Calculated properties

At the DFT-PBEsol level, BiTaS$_5$ (#6) (remark: doubtful: it includes the strain energy of another functional's geometry) shows a formation energy of -0.28 eV per atom.
According to PBE+D3(BJ), PtS2 (Pa-3) has a volume of 16.5 Å³ per atom. Experimentally, PtS2 (P-3m1) has a volume of 18.26 Å³/atom (diffraction).
According to SevenNet-l3i5+D3(BJ) (machine-learned potential), GaIn$_3$Te$_2$Se$_2$ (#156) has a shear modulus (Hill average) of 8.18 GPa, a Young's modulus (Hill average) of 21.96 GPa, an elastic constant C11 of 45.19 GPa, an elastic constant C12 of 23.08 GPa, an elastic constant C13 of 14.36 GPa and an elastic constant C33 of 26.66 GPa.
At the DFT-PBEsol level, LiZrPt2 (Fm-3m) (at 2 GPa) shows a lowest optical phonon at the zone centre (negative if imaginary) of 97.91 cm⁻¹.
According to PET-OMat-S+D3(BJ) (machine-learned potential), ordered Cd$_{0.5}$Zn$_{0.5}$O (#156) (-2% uniaxial strain along [0001]) has an energy relative to the unstrained cell of 2.285 meV/atom and a uniaxial stress, positive in tension of -2.408 GPa.
At the DFT-PBE level, ordered Sn$_{0.4}$Ge$_{0.3}$Si$_{0.3}$ (#160) shows a lowest optical phonon at the zone centre (negative if imaginary) of 32.80 cm⁻¹.
According to DFT-PBEsol, Ge3Si3C (Cm) (-2% uniaxial strain along [001]) has a longest distance from Si to its first shell of neighbours of 2.407 Å.
At the DFT (LDA) level, NbNi$_4$Ge$_3$ (#6) shows a mean distance from the Nb site to its 6 nearest neighbours of 2.604 Å.
According to DFT (LDA), hexagonal chromium disilicide (-2.4% uniaxial strain along [0001]) (remark: doubtful: the gap is so narrow that the bands may be inverted) has an electron effective mass of 0.81 electron masses. Measurements on unstrained CrSi2 (C40, P6222) find an electron mass of 7 m_e (density-of-states, approximate).
According to RPBE, MnHfNi$_2$O$_6$ (#146) (on the lattice of Ni2HfTiO6) has a magnetic moment of 0.70 μB per atom.
According to DFT-PBEsol, Ru$_2$Ba$_3$O$_7$ (#139) has a formation energy of -2.07 eV per atom.
At the PET-OMat-S (machine-learned potential) level, Ni$_2$Pt$_2$Co$_2$FeMn (#123) shows a volume of 12.5 Å³ per atom.